DFT results

Task: estimate the PBE+U result for V8Mn2O15F5 (Amm2).
Answer: cell volume per atom 11.1 Å³/atom

Q: What does PBE give for Sr<sub>2</sub>ZrSnO<sub>6</sub> (P4/mmm) (P = 3 GPa)?
A: The cell volume per atom is 14.0 Å³/atom.

Q: What does LAK give for KSrFe<sub>4</sub>As<sub>4</sub> (C2/m) ([001] axis strained uniaxially by +1%)?
A: The cell volume per atom is 19.3 Å³/atom.

Task: estimate the PET-MAD-S 1.6 (machine-learned potential) result for calcite-type magnesium carbonate (under biaxial strain of +1% in the (0001) plane).
Answer: cell volume per atom 9.4 Å³/atom
When unstrained MgCO3 (R-3c) is measured, the volume is 9.32 Å³/atom (diffraction).

Q: What does BLYP give for VC (vanadium monocarbide) (P6<sub>3</sub>/mmc)?
A: The cell volume per atom is 11.0 Å³/atom.
Experimentally, VC (Fm-3m) has a volume of 9.14 Å³/atom (diffraction).

Task: estimate the PBE result for ordered InAs<sub>0.25</sub>P<sub>0.75</sub> (P-43m).
Answer: cell volume per atom 27.2 Å³/atom

Q: What does SevenNet-0 (machine-learned potential) give for thortveitite-type magnesium diarsenate?
A: The cell volume per atom is 12.3 Å³/atom.
Experiment gives it a volume of 11.77 Å³/atom (diffraction).

Q: What does PBE give for PtNi<sub>2</sub>Cu<sub>4</sub> (R3m)?
A: The cell volume per atom is 12.4 Å³/atom.

Q: What does r2SCAN give for ordered Al<sub>2</sub>Hf<sub>0.5</sub>Ti<sub>0.5</sub>O<sub>5</sub> (Amm2) (under biaxial strain of +1.2% in the (001) plane)?
A: The cell volume per atom is 10.7 Å³/atom.

Task: estimate the PBEsol result for Fe7Co (Im-3m) (-2% biaxial strain in the (001) plane).
Answer: cell volume per atom 10.7 Å³/atom

Q: What does non-SCC DFTB (tight binding) give for α-quartz silicon dioxide (P3<sub>1</sub>21) (under biaxial strain of +3% in the (11-20) plane)?
A: The cell volume per atom is 13.1 Å³/atom.
In experiments on unstrained SiO2 (P3221), the volume is 12.57 Å³/atom (diffraction).

Task: estimate the PBEsol result for InGaAsBi (Pmm2).
Answer: cell volume per atom 29.8 Å³/atom

Q: What does PBEsol give for ordered Ge<sub>1.5</sub>Si<sub>1.5</sub>N<sub>4</sub> (P-6) ([0001] axis strained uniaxially by -0.5%)?
A: The cell volume per atom is 11.3 Å³/atom.

Task: estimate the PBEsol result for In<sub>2</sub>AlN<sub>2</sub>As (P3m1).
Answer: cell volume per atom 16.8 Å³/atom

Q: What does PBE+U give for KNiGa3O6 (P-1)?
A: The cell volume per atom is 17.4 Å³/atom.

Q: What does r²SCAN+rVV10 give for CdHgSTe (P3m1) (-1% biaxial strain in the (0001) plane)?
A: The cell volume per atom is 29.7 Å³/atom.